First-principles data

Sc5Si4 (C2/m, no. 12) | PET-MAD-S 1.6 (machine-learned potential) | shear modulus (Hill average) 64.25 GPa | Young's modulus (Hill average) 154.4 GPa | Poisson's ratio (Hill average) 0.201 | longitudinal speed of sound in a polycrystal 7.209 km/s | transverse speed of sound in a polycrystal 4.408 km/s | elastic Debye temperature 544.9 K
NaCoRhF6 (P312, no. 149), fixed AgCoRhF6 cell | PBEsol+U | net magnetic moment 0.33 μB per atom
C4H9NO4Se (Pc, no. 7), under biaxial strain of +1.6% in the (001) plane, other dimensions fixed | LDA | calculated smallest direct gap 3.927 eV
V2Co3 (Cmcm, no. 63) | HSE06 | calculated band gap 0.00 eV
YSc2P3 (I4/mmm) | PBEsol (remark: without LO-TO splitting) | highest zone-center phonon frequency 328 cm⁻¹
C6H4ClAs3 (P-1, no. 2) | LDA (remark: doubtful) | hole mass (harmonic mean over directions) 0.628 m_e
LuClAt2 (R3m, no. 160) | rev-vdW-DF2 | volume 34.8 Å³ per atom
CoIn2 (Cmc21), at 7.5 GPa | PBEsol | volume 17.8 Å³ per atom [lab value: CoIn2 (Fddd) at ambient pressure: volume 18.46 Å³/atom (diffraction)]
TaMnSe5 (P21/m) | r²SCAN+rVV10 (remark: not the ground state) | mean distance from the Ta site to its 8 nearest neighbours 2.666 Å
Mg2CdGeS4 (Cm, no. 8), +2% (001) biaxial strain | rev-vdW-DF2 | volume 19.6 Å³ per atom
Sc4Te3S4 (C2/m, no. 12), fixed Y4Te3S4 cell | M06-HF (remark: doubtful: a control may not isolate what it is meant to, or may not be quite as described) | calculated band gap 6.21 eV
Gd2S3-type yttria (Pnma, no. 62) | r2SCAN | formation energy -3.84 eV per atom [lab value: Y2O3 (C): formation enthalpy -1905.3 kJ/mol (298 K)]